DFT results

According to DFT (PBE), PbSiGe₂ [R3m, No. 160] ([0001] axis strained uniaxially by +1.6%) has a volume per atom of 27 Å^3/atom.
According to SevenNet-0 (machine-learned potential), LaTiAl₂O₆ [P3̄m1, No. 164] has a volume per atom of 12 Å^3/atom.
According to DFT (PBEsol), NiCdO₄ [Imma, No. 74] (under an applied pressure of 6 GPa) has a volume per atom of 13 Å^3/atom.
At the PET-OMat-S (machine-learned potential) level, Ni₃PdGe₄ [Pm, No. 6] shows a volume per atom of 14 Å^3/atom.
According to DFT (PBE), anosovite-type tritantalum pentanitride (+1.6% equibiaxial strain in (001)) has a volume per atom of 13 Å^3/atom. When unstrained Ta3N5 (Cmcm) is measured, the volume is 12.73 Å³/atom (diffraction).
According to PET-OMat-S (machine-learned potential), γ-molybdenum monocarbide [P6̄m2, No. 187] has a volume per atom of 10 Å^3/atom.
At the DFT (PBE) level, PbRuSe₄ [Cmmm, No. 65] shows a volume per atom of 27 Å^3/atom.
According to optB88-vdW, ZrVC2 [R-3m] has a volume per atom of 11 Å^3/atom.
According to DFT (PBEsol), ordered Cd₀.₅Mg₀.₅Te [P3m1, No. 156] has a volume per atom of 34 Å^3/atom.
At the PET-MAD-S 1.6 (machine-learned potential) level, In5PAs4 [R3m] shows a volume per atom of 28 Å^3/atom.
According to DFT (PBE), Ca₃ZnO₄ [R3̄m, No. 166] has a volume per atom of 13 Å^3/atom.
At the MACE-MPA-0 (machine-learned potential) level, GaAl₂Sb₂As [Imm2, No. 44] shows a volume per atom of 28 Å^3/atom.
According to DFT (LDA), AgSn [P3m1, No. 156] has a volume per atom of 21 Å^3/atom.
At the DFT (PBEsol) level, Cs₂BiPO₄ [C2, No. 5] shows a volume per atom of 22 Å^3/atom.
According to DFT (PBE), Ce₂ZrO₆ [P3̄m1, No. 164] (+0.8% equibiaxial strain in (0001)) has a volume per atom of 13 Å^3/atom.
At the PET-MAD-S 1.6 (machine-learned potential) level, ordered W₀.₇₅Mo₀.₂₅Si₂ [P2/m, No. 10] (-1.5% equibiaxial strain in (010)) shows a volume per atom of 13 Å^3/atom.